Calculations on Tl4Ga4SSe7 [Pm] (+3% biaxial strain in (001), no Poisson relaxation) with r²SCAN+rVV10 yield an energy relative to the unstrained cell of 13.49 meV/atom and a mean in-plane stress, positive in tension of 2.504 GPa. Calculations on Ga2PAs [Cm] ((010) in-plane biaxial strain of +3.6%) with DFT (PBEsol) yield a volume of 22.8 Å³ per atom. With PET-OMat-S (machine-learned potential), we obtain for Al3In [I4/mmm] (+2% biaxial strain in (001), no Poisson relaxation) a lowest optical phonon at the zone centre (negative if imaginary) of 108.7 cm⁻¹. With DFT (PBEsol), we obtain for CaF2 [P42/mnm] (at 2.5 GPa) a lowest optical phonon at the zone centre (negative if imaginary) of -41.01 cm⁻¹. Calculations on BaSrIn4As4 [P-3m1] with DFT (PBE) yield a volume of 30.4 Å³ per atom. Calculations on SnZnTeSe [R3m] with DFT (PBE) yield a bulk modulus of 33 GPa. Calculations on Ba2ZrTiO6 [Pmm2] (shear strain of +1.5% between the [001] and [100] directions) with DFT (PBE) (remark: doubtful: the cells may differ in a second way, such as a distortion that only some of them made, so their differences needn't come from the stated change) yield a theoretical band gap of 2.69 eV. Measurements on unstrained Ba2ZrTiO6 (alloy, Pm-3m) find a band gap of 3.3 eV (diffuse reflectance). Calculations on VSnTe4 [P2/m] (shear strain of +1.5% between the [100] and [010] directions) with DFT-LDA yield a magnetic moment of 0.00 μB per atom.